{"compound": "fcc Cu(110) surface", "system": "t_film = 3.8 Å", "method": "LDA", "work function [eV]": 4.80, "experiment": "work function 4.48 eV (single crystal, (110) face, photoelectric yield)"}
{"compound": "ZrS2", "system": "neutral S vacancy defect in a sheet, 36 atoms/cell", "method": "LDA", "work function [eV]": 5.34}
{"compound": "Pt2Bi3Sb(0001) surface", "space_group": "R-3, No. 148", "system": "t_film = 11.9 Å", "method": "PBE", "work function [eV]": 4.08}
{"compound": "GeAsSe", "system": "Ga-for-Ge substitution (site 2 of 2) in a sheet, 1/8 substitution", "method": "PBEsol", "work function [eV]": 5.63}
{"compound": "SnPbSi6", "space_group": "R3m", "system": "(11-20) surface, 8.2 Å film", "method": "PBE", "remark": "doubtful", "work function [eV]": 4.32}
{"compound": "TiMoS4", "space_group": "Cm", "system": "sheet, 1 layer", "method": "PBE+D3(BJ)", "work function [eV]": 6.09}
{"compound": "FeSb2", "system": "(001)-oriented film, ca. 8 Å thick", "method": "AM05", "work function [eV]": 4.15}
{"compound": "W2TiVO8(010) surface", "space_group": "Cmmm, No. 65", "system": "t_film = 6.9 Å", "method": "PBE", "remark": "doubtful", "work function [eV]": 5.74}
{"compound": "α-AgF2", "space_group": "Pbca, No. 61", "system": "freestanding sheet, 2 monolayers", "method": "PBE+D3", "work function [eV]": 7.21}
{"compound": "AgCu", "system": "(001)-oriented film, thickness ~9 Å, Ir replacing the outermost Ag atoms", "method": "LDA", "work function [eV]": 5.37}
{"compound": "ZrN", "system": "(10-10) film, about 11 Å thick, with As for the outermost N", "method": "PBEsol", "work function [eV]": 4.88}
{"compound": "Cr3Fe2", "space_group": "C2/m", "system": "(100) surface, 17.1 Å film", "method": "LDA", "work function [eV]": 4.64}
{"compound": "Ge4Si3C", "space_group": "R3m", "system": "(11-20) surface, 7.5 Å film", "method": "PBEsol", "work function [eV]": 4.72}
{"compound": "RuPdGeSi(100) surface", "space_group": "P21, No. 4", "system": "t_film = 14.4 Å", "method": "PBEsol", "work function [eV]": 4.43}
{"compound": "TaC", "system": "(110)-oriented film, ca. 9 Å thick", "method": "PBEsol", "work function [eV]": 4.07}
{"compound": "HfWO4", "space_group": "Cmmm", "system": "(010) surface, 6.9 Å film", "method": "PBEsol", "work function [eV]": 3.80}
{"compound": "WPb2(0001) surface", "space_group": "P6222, No. 180", "system": "t_film = 12.7 Å", "method": "optB86b-vdW", "work function [eV]": 4.31}
{"compound": "ScNbC2(11-20) surface", "space_group": "R-3m, No. 166", "system": "t_film = 4.8 Å", "method": "rev-vdW-DF2", "work function [eV]": 4.03}
{"compound": "MnCo(11-20) surface", "space_group": "P-6m2, No. 187", "system": "t_film = 6.1 Å", "method": "LDA", "remark": "doubtful", "work function [eV]": 4.10}
{"compound": "TiTaC2", "space_group": "R-3m", "system": "(11-20) surface, 4.6 Å film", "method": "PBEsol", "work function [eV]": 4.05}
{"compound": "hcp Ir(0001) surface", "system": "t_film = 15.6 Å", "method": "r²SCAN", "work function [eV]": 5.64, "experiment": "Ir (fcc, Fm-3m): work function 5.27 eV"}
{"compound": "CoCuAl3", "space_group": "P3m1", "system": "(11-20) surface, 4.0 Å film", "method": "PBEsol", "work function [eV]": 4.56}
{"compound": "MoPtNi(100) surface", "space_group": "Imm2, No. 44", "system": "t_film = 6.7 Å", "method": "LDA", "work function [eV]": 4.75}
{"compound": "RuFe", "system": "(110) film, about 8 Å thick", "method": "PBE", "work function [eV]": 4.80}
{"compound": "ordered Al0.5In0.25Ga0.25Te0.75Se0.25(010) surface", "space_group": "Immm, No. 71", "system": "t_film = 5.8 Å", "method": "r²SCAN", "work function [eV]": 4.12}
{"compound": "AgCuAl(100) surface", "space_group": "I4mm, No. 107", "system": "t_film = 7.9 Å", "method": "r²SCAN", "work function [eV]": 4.08}
{"compound": "NaSn2(100) surface", "space_group": "Fmmm, No. 69", "system": "t_film = 7.0 Å", "method": "PBEsol", "work function [eV]": 3.47}
{"compound": "tetragonal CrB", "space_group": "I41/amd", "system": "(110) surface, 5.1 Å film", "method": "PBEsol", "remark": "doubtful", "work function [eV]": 5.11, "experiment": "CrB (Cmcm): work function 3.03 eV (298 K)"}
{"compound": "ZrTiGe2Si2", "space_group": "C2", "system": "(100) surface, 8.7 Å film", "method": "PBEsol", "work function [eV]": 4.08}
{"compound": "ordered W0.5Mo0.5Si2(100) surface", "space_group": "C2/m, No. 12", "system": "t_film = 3.9 Å", "method": "LDA", "work function [eV]": 4.60}
{"compound": "WC-type NbN(11-20) surface", "system": "t_film = 7.3 Å", "method": "PBE", "work function [eV]": 4.11, "experiment": "NbN (phase not stated): work function 3.92 eV"}
{"compound": "NiCu2(010) surface", "space_group": "Immm, No. 71", "system": "t_film = 9.0 Å", "method": "PBE", "work function [eV]": 4.75}